Computed values

| Formula | Symmetry | System | Method | Remark | Total magnetic moment per atom [μB/atom] | experimental value |
|---|---|---|---|---|---|---|
| DyTlSeTe | R3m | - | HSEsol | - | 1.2 | - |
| cubic FePt | Pm-3m | - | RPBE | not the ground state | 1.7 | FePt (P4/mmm): saturation moment per atom 1.7 μB (magnetization) |
| trigonal NiPt<sub>2</sub>Co | P3m1 | under biaxial strain of +1.5% in the (0001) plane | WC | - | 0.8 | - |
| MoNi2Sn | Fm-3m | +1.5% biaxial strain in the (001) plane | LDA (VWN) | - | 0.1 | - |
| NiPd | Pm-3m | - | PW91 | - | 0.5 | - |
| HfMnGe | P-62m | +1.5% uniaxial strain along [0001], other dimensions held | DFT-PBEsol | - | 0.7 | - |
| rhombohedral PtCrRb<sub>4</sub>F<sub>12</sub> | R-3m | - | hybrid DFT (HSE06) | - | 0.1 | - |
| rhombohedral VHfO<sub>4</sub> | R-3m | - | vdW-DF-cx | - | 0.2 | - |
| orthorhombic Ca<sub>2</sub>RuO<sub>4</sub> (dicalcium ruthenate) | Cmce | under biaxial strain of -1% in the (001) plane | DFT (r2SCAN) | - | 0.3 | - |
| monoclinic Ta<sub>2</sub>Zn<sub>2</sub>MnO<sub>8</sub> | C2/c | - | PBE+U | - | 0.0 | - |
| spinel MnSc<sub>2</sub>S<sub>4</sub> | - | +1.6% axial strain along [001] at fixed cross-section | PW91 | - | 0.7 | - |
| rhombohedral ReCl<sub>6</sub> (rhenium hexachloride) | R-3 | at 2 gigapascals | DFT-PBEsol | - | 0.1 | - |